Computed values

As2Se3, free-standing 2D crystal | PBE+D3(BJ) | valence band maximum below the vacuum level 5.2 eV
HfNbGe4 in F222, #22 | GGA-PBE | electronic density of states near the Fermi level (within about 0.4 eV) 0.320 states/eV per atom
SnSi3GeC3 in Cm | GFN1-xTB (tight binding) | electronic density of states near the Fermi level (within about 0.4 eV) 0.067 states/eV per atom
SiO2 in Pna21, (010) surface, 7.1 Å film | GGA-PBEsol | valence band maximum below the vacuum level 8.1 eV [experiment: SiO2 (amorphous): ionisation energy 9.4 eV]
(1 0 0)-oriented matlockite-type SrFCl surface in P4/nmm, #129, thickness t = 10.4 Å | r²SCAN+D3(BJ)-ATM+SOC | valence band maximum below the vacuum level 6.9 eV
Ru, film with its surfaces parallel to the (0001) planes, t ≈ 13 Å, outermost Ru atoms replaced with Pt | LDA | computed E_gap 0.0 eV
BiVC2 in P63mc, #186, free-standing 2D crystal, 2 layers thick | PET-OMat-S+D3(BJ) (machine-learned potential) | cleavage energy 0.7 J/m2
ThB2C in R-3m, #166, N_B, 1-in-12 replacement | r²SCAN | electronic density of states near the Fermi level (within about 0.4 eV) 0.284 states/eV per atom
(1 0 0)-oriented monoclinic GaAlO3 surface, thickness t = 5.9 Å | GGA-PBE | electron affinity 3.9 eV
Ru3Cu in P-6m2 | PET-OMAD-S (machine-learned potential) | formation enthalpy 0.1 eV per atom
B1 ZnO | HSE06@PBE | computed width of the largest electronic gap close to EF 2.610 eV | computed E_LUMO − E_HOMO 2.610 eV [experiment: ZnO (P63mc): band gap 3.4 eV (0 K)]
WMoS4 in Cm, sheet, 1 layer | r²SCAN+D3(BJ) | electron affinity 4.2 eV
Ge2SSe in P21/m, #11, free-standing 2D crystal, 1-layer | LDA | computed E_gap 1.2 eV [experiment: bulk Ge2SSe (alloy, Pnma): band gap 1.28 eV (optical absorption)]
SrCu4As2 in R-3m, #166 | GGA-PBE | electronic density of states near the Fermi level (within about 0.4 eV) 0.223 states/eV per atom
NbW2S6 in Cm, #8, free-standing 2D crystal, 1-layer | PBE+D3(BJ) | electronic density of states near the Fermi level (within about 0.2 eV) 0.365 states/eV per atom
(0 1 0)-oriented Hf2TiC3 surface in Immm, #71, thickness t = 9.0 Å | GGA-PBEsol | work function Φ 4.3 eV
Sn4TeS3Se4 in P3m1, sheet, 2 layers | revPBE+D3(BJ) | me* 0.34 mₑ
LaLuO3, film with its surfaces parallel to the (11-20) planes, slab thickness of about 8 Å, indexed in the ordered cell, La atoms nearest the surface replaced with Y | SCAN | electron affinity 1.5 eV
4H-SnS2, free-standing 2D crystal, 3 layers thick | HSE06@PBE | valence band maximum below the vacuum level 7.2 eV [experiment: SnS2 (P-3m1): ionisation energy 6.54 eV]
orthorhombic perovskite KNbO3, V_O^{×} (5-fold site), 30 atoms/cell | r²SCAN (remark: doubtful: the moment doesn't fit the electron count, so bands are partly filled on this k-mesh) | net spin magnetic moment per cell 0.784 μ_B | highest spin magnetic moment among all atomic sites 0.110 μ_B
TaNbS4 in P2/m, #10 | PBE+D3(BJ) | formation enthalpy -1.2 eV per atom
MgZnO2 in P3m1 | HSE06@PBE | computed width of the largest electronic gap close to EF 3.588 eV | computed E_LUMO − E_HOMO 3.588 eV [experiment: MgZnO2 (alloy, P63mc): band gap 4.5 eV (film)]
L10 MnGa in P4/mmm, (110) surface, 9.6 Å film | AM05 | electronic density of states near the Fermi level (within about 0.2 eV) 0.684 states/eV per atom | spin polarization P close to the Fermi level -22.71 % | highest spin magnetic moment among all atomic sites 3.268 μ_B
MnNi3, film with its surfaces parallel to the (111) planes, with a thickness of about 8 Å | GGA-PBE | net spin moment 1.3 μB/atom